First-principles data

hexagonal Zn2BeSTe2(10-10) surface (space group P6_3mc, No. 186), thickness t = 10.4 Å | DFT (PBEsol) | γ_surf 0.3 J/m²
tetragonal Zn6ScY (space group P4/mmm, No. 123), substitutional Hg impurity at the Zn site (HgZn) (next to 8 Zn), 1-in-24 replacement | r2SCAN meta-GGA | a 4.563 Å | cell length c 6.489 Å | average nearest-neighbor distance at the 8-coordinate dopant site 2.801 Å | relative change in volume per atom 1.285 %
paramontroseite VO2 (space group Pnma), Rh substituting for V, 1 in 8 | HSE06 hybrid DFT (remark: doubtful: the cell isn't fully relaxed) | energy of substitution 4.8 eV
CsCl-type ruthenium monoaluminide, Bi-for-Al substitution, 1/16 substitution | DFT-LDA | near-Fermi-level density of states (DOS, window half-width ≈ 0.4 eV) 0.728 states/eV per atom
triclinic Bi3SbO7 (space group P-1, No. 2) | HSE12s | calculated largest energy gap near the Fermi level 3.742 eV | calculated E_LUMO − E_HOMO 3.742 eV; vs observed: band gap 2.71 eV (powder, UV-vis diffuse reflectance)
orthorhombic GaInAs2 (space group Pmc2_1, No. 26) | DFT (PBEsol) | formation enthalpy -0.2 eV per atom
monoclinic CaSr6Ba2 (space group C2/m, No. 12) | HSEsol | calculated E_gap 0.0 eV
Au2AgCuIn2 (space group P-4m2), neutral Cu interstitial, 24-atom cell, from the pure elements | r2SCAN meta-GGA (remark: doubtful) | formation energy E_f -0.1 eV
monoclinic Re2Mo3S7Te3 (space group Cm, No. 8) | SOGGA (remark: doubtful: it includes the strain energy of another functional's geometry) | formation enthalpy -0.6 eV per atom
InSn (space group I41/amd), (110) surface, 8.6 Å film | HSE06 hybrid DFT (remark: doubtful: it includes the strain energy of another functional's geometry) | γ_surf 0.4 J/m²
hexagonal Bi2Si3O9 (space group P6_3/m, No. 176) | DFT (PBEsol) | formation enthalpy -2.3 eV per atom
cubic MoMgCaBaO6 (space group F-43m, No. 216) | DFT (PBEsol) | formation enthalpy -2.7 eV per atom
MnGe4Se5, slab model of the (100) surface, ~9 Å thick | HSE06 hybrid DFT | maximum site-projected spin moment 4.489 Bohr magnetons
tetragonal CuHf3 (space group P4/mmm, No. 123), substitutional Mo impurity at the Hf site (MoHf) (13-fold site), 1-in-24 replacement | r2SCAN meta-GGA | near-Fermi-level density of states (DOS, window half-width ≈ 0.4 eV) 0.860 states/eV per atom
orthorhombic AlIn3P2Sb2 (space group Fmm2, No. 42), neutral Sb vacancy defect (VSb), 32 atoms/cell | r2SCAN meta-GGA | mean outward NN displacement Δr around the defect -0.168 Å | displacement d_max of the most displaced host atom 0.617 Å
monoclinic NiPd2VGe2(100) surface (space group P2_1/m, No. 11), thickness t = 12.4 Å | HSE06 hybrid DFT | workfunction 4.7 eV
monoclinic SbGaS2Te (space group Cc, No. 9), substitutional Bi impurity at the Te site (BiTe), 1-in-6 replacement | WC (remark: doubtful: it includes the strain energy of another functional's geometry) | energy of substitution 0.7 eV
trigonal Hg2K2AsSb(11-20) surface (space group P3m1, No. 156), thickness t = 7.0 Å | r²SCAN+D4 | electron affinity χ 3.6 eV
tetragonal Pd8Rh(100) surface (space group I4/mmm, No. 139), thickness t = 8.2 Å | WC (remark: doubtful: it includes the strain energy of another functional's geometry) | γ_surf 2.1 J/m²
trigonal Sr7Ba2(10-10) surface (space group P-3m1, No. 164), thickness t = 11.6 Å | HSE06 hybrid DFT | workfunction 2.4 eV
tetragonal ZnCuAgGeTe4 (space group I-4, No. 82), substitutional Pb impurity at the Ag site (PbAg), 1-in-4 replacement | r2SCAN meta-GGA | energy of substitution 0.8 eV
tetragonal Pt5YMg4 (space group P4/mmm, No. 123) | DFT (PBEsol) | calculated E_gap 0.0 eV
TiPt3 (space group I4/mmm), (100) surface, 5.8 Å film | DFT (PBEsol) | workfunction 4.9 eV; vs observed: TiPt3 (Pm-3m): work function 5.02 eV (single crystal, (111) face, ultraviolet photoelectron spectroscopy)
cubic AuRhNb6 (space group Pm-3, No. 200), substitutional Pd impurity at the Au site (PdAu), 1-in-4 replacement | DFT (PBEsol) | near-Fermi-level density of states (DOS, window half-width ≈ 0.4 eV) 1.014 states/eV per atom